Calculated properties

Q: What does PET-OMat-S+D3(BJ) (machine-learned potential) give for ClPZr (P3m1, #156)?
A: The bulk modulus is 34 GPa.

Task: estimate the DFT-PBEsol result for CdS₃Zn₂ (P3m1, #156).
Answer: bulk modulus 71 GPa

Task: estimate the GFN1-xTB (tight binding) result for luzonite-type Al₀.₂₅Ga₀.₇₅As.
Answer: bulk modulus 48 GPa

Task: estimate the MACE-MPA-0 (machine-learned potential) result for AgAlTi (P3m1, #156).
Answer: bulk modulus 94 GPa

Task: estimate the MACE-MPA-0 (machine-learned potential) result for Ge₃PbSn₄ (Pm, #6).
Answer: bulk modulus 36 GPa

Task: estimate the SevenNet-0 (machine-learned potential) result for ordered Sc₀.₅In₀.₅N (Cm, #8).
Answer: bulk modulus 133 GPa

Q: What does PET-OMat-S (machine-learned potential) give for ClLi₄P (R3̄m, #166)?
A: The bulk modulus is 23 GPa.

Task: estimate the MACE-MPA-0 (machine-learned potential) result for NbO₈Ru₃ (R3̄, #148).
Answer: bulk modulus 262 GPa

Task: estimate the DFT (LDA) result for aluminium.
Answer: bulk modulus 84 GPa
When it is measured, the bulk modulus is 72.2 GPa (300 K).

Task: estimate the MACE-MPA-0 (machine-learned potential) result for WRuIr2O8 (Cmmm).
Answer: bulk modulus 244 GPa

Task: estimate the PET-MAD-S 1.6+D3(BJ) (machine-learned potential) result for InAl2As3 (I-4m2).
Answer: bulk modulus 66 GPa

Task: estimate the DFT-PBE result for lonsdaleite elemental silicon.
Answer: bulk modulus 88 GPa
Experiment gives Si (Fd-3m) a bulk modulus of 98.8 GPa (isothermal).

Task: estimate the PET-MAD-S 1.6+D3(BJ) (machine-learned potential) result for AlGaN₃Sc (I4mm, #107).
Answer: bulk modulus 232 GPa

Task: estimate the PET-MAD-S 1.6+D3(BJ) (machine-learned potential) result for CsPbI3 (Pm-3m) (at 2 GPa).
Answer: bulk modulus 26 GPa
In experiments on CsPbI3 (Pnma) at ambient pressure, the bulk modulus is 14 GPa (powder, synchrotron XRD in a diamond anvil cell).

Q: What does MACE-MPA-0 (machine-learned potential) give for KLaO₆Ti₂ (Fm3̄m, #225) (same cell size and shape as KLaHf₂O₆)?
A: The bulk modulus is 88 GPa.

Q: What does PET-OMat-S (machine-learned potential) give for CuInSn (Cm, #8)?
A: The bulk modulus is 57 GPa.

Task: estimate the PET-MAD-S 1.6 (machine-learned potential) result for RuCu3Al8 (C222).
Answer: bulk modulus 112 GPa

Q: What does MACE-MPA-0 (machine-learned potential) give for MgO₄Te (Cmcm, #63)?
A: The bulk modulus is 53 GPa.

Task: estimate the optB86b-vdW result for TaMoC2 (P4/mmm).
Answer: bulk modulus 337 GPa

Task: estimate the PET-MAD-S 1.6 (machine-learned potential) result for HfZrN2 (R3m).
Answer: bulk modulus 183 GPa

Q: What does DFT-PBEsol give for KLaMoO₄ (P4/nmm, #129)?
A: The bulk modulus is 98 GPa.

Q: What does PET-OMat-S (machine-learned potential) give for AlCoMoTi (F4̄3m, #216)?
A: The bulk modulus is 155 GPa.

Q: What does SevenNet-l3i5 (machine-learned potential) give for Ni₂ScV (P4/mmm, #123)?
A: The bulk modulus is 162 GPa.

Q: What does DFT-PBE give for B2 YRh (Pm-3m)?
A: The bulk modulus is 109 GPa.